Simulation summary

portlandite (CaO2H2) by vdW-DF3-opt2 → B0 40 GPa; vs experiment: bulk modulus 32.4 GPa (trigonal portlandite (brucite group), single crystal, Brillouin spectroscopy)
sillenite Bi12SiO20 by r2SCANh → B0 65 GPa; vs experiment: bulk modulus 63 GPa (powder, synchrotron X-ray diffraction under pressure)
B1 CrN by LAK → zone-centre transverse optical phonon frequency 413 1/cm
lillianite (Bi2Pb3S6) by HSE06 (remark: it relaxed far from the starting structure) → mean atomic volume 26 Å^3/atom; vs experiment: volume 25.89 Å³/atom (diffraction)
titanite-type CaSi2O5 by r2SCANh → single-crystal elastic constant C33 390 GPa, single-crystal elastic constant C44 30.0 GPa, single-crystal elastic constant C66 99.6 GPa
ferberite (FeWO4) (P2/c) by r2SCAN+rVV10, corrected for spin-orbit coupling → heat of formation -2.1 eV/atom; vs experiment: formation enthalpy -1.9951 eV/atom (298 K)
Na2SiO3 (Cmc21) by PBE+D3 → heat of formation -2.4 eV/atom; vs experiment: formation enthalpy -1561.4 kJ/mol, or -2.6972 eV/atom (single crystal, 298.15 K, solution calorimetry)
CrB-type YSi by PBEsol → mean atomic volume 21 Å^3/atom